Calculated properties

compound; symmetry; system; experiment; method; remark; volume per atom [Å³ per atom]
Cu2As; P4/nmm; -; volume 14.21 Å³/atom (diffraction); DFT (PBEsol); -; 13.7
Ga₃Ca₃Ge₂SbO₁₄; P321; -; -; SG4; -; 12.7
ZnMgO₂; P4/mmm; -; -; HSE12s; -; 9.4
NaS; C2/m; -; NaS (R-3m): volume 26.23 Å³/atom (diffraction); vdW-DF-cx; -; 21.5
AlScN₂; R3m; at 6 GPa; -; r2SCAN meta-GGA; -; 12.0
Ge₅Si₃; R3m; -1.2% uniaxial strain along [11-20]; -; DFT (PBEsol); -; 21.5
PtHf; P4/nmm; -; PtHf (Pm-3m): volume 16.85 Å³/atom (diffraction); PET-OMAD-S (machine-learned potential); -; 18.2
LiYI4; P2/m; -; -; PET-OMat-S+D3(BJ) (machine-learned potential); -; 35.9
Be3N2; P63/mmc; -1.2% biaxial strain in the (0001) plane; unstrained Be3N2 (Ia-3): volume 6.75 Å³/atom (diffraction); HSE06 hybrid DFT; -; 6.6
ZrTa₂Si₃C₆; P3m1; -; -; HSE06 hybrid DFT; -; 12.5
SO₃; P2₁/c; +1.5% biaxial strain in the (001) plane; unstrained SO3 (P21/c): volume 13.78 Å³/atom (diffraction); r2SCAN+rVV10; -; 13.0
ZrY₂P₃; Fmmm; -; -; PET-OMat-S (machine-learned potential); -; 21.1
Si₉C; R3m; -; -; DFT-LDA; -; 17.9
RhPrSi; P4/nmm; -; -; r2SCAN meta-GGA; doubtful; 20.6
MoZrCrRu; P4mm; -; -; MACE-MPA-0 (machine-learned potential); -; 15.6
AlCs₂F₅; P4/mmm; -; AlCs2F5 (Pmn21): volume 19.29 Å³/atom (295 K, diffraction); r2SCAN meta-GGA; -; 20.8
hexagonal WO₃; P6/mmm; -; volume 14.99 Å³/atom (diffraction); r2SCAN meta-GGA; -; 14.9
ScRbGeCl₆; P312; -; -; PET-OMat-S (machine-learned potential); -; 32.5
CsBaAs; P4/nmm; -; -; DFT-LDA; -; 41.1
AlGa₆P₃Sb₄; R3m; -; -; r2SCAN meta-GGA; -; 25.1
Ba3SrTa2Se9; P-3m1; -; -; DFT (PBEsol); -; 30.3
TiAsTe; C2/m; -; TiAsTe (Immm): volume 20.00 Å³/atom (153 K, diffraction); r2SCAN+SOC; -; 20.3
TaScO₄; I4̄m2; -; -; r2SCAN meta-GGA; -; 13.2
Pt₃SeS₃Te₂; P3m1; -2.4% biaxial strain in the (0001) plane; -; rVV10; -; 21.5
Cs₂Ca₂SbBi; P4mm; -; -; DFT (PBEsol); -; 42.7
orthorhombic perovskite ZrSrO₃; Pnma; +1% biaxial strain in the (001) plane; unstrained ZrSrO3 (Pnma): volume 13.79 Å³/atom (diffraction); r2SCAN meta-GGA; -; 14.1
TiTe₃; P2₁/m; -; -; r2SCAN+D3(BJ)-ATM; -; 27.2
CdSnF6; Fm-3m; at 16 GPa; CdSnF6 (R-3) at ambient pressure: volume 15.06 Å³/atom (diffraction); DFT (PBEsol); -; 15.8
PtTiS₂Se₂; P3̄m1; -; -; HSE06+D3(BJ); -; 19.4
Ag₂LaSrSi₂; P3̄m1; -; -; r2SCAN+SOC; -; 24.4
delta-Ni₂Al₃; P3̄m1; -2% uniaxial strain along [11-20]; -; MEAM (force field); -; 13.8
In₂VTi₃; P4/mmm; at 10 GPa; -; r2SCAN+SOC; -; 16.4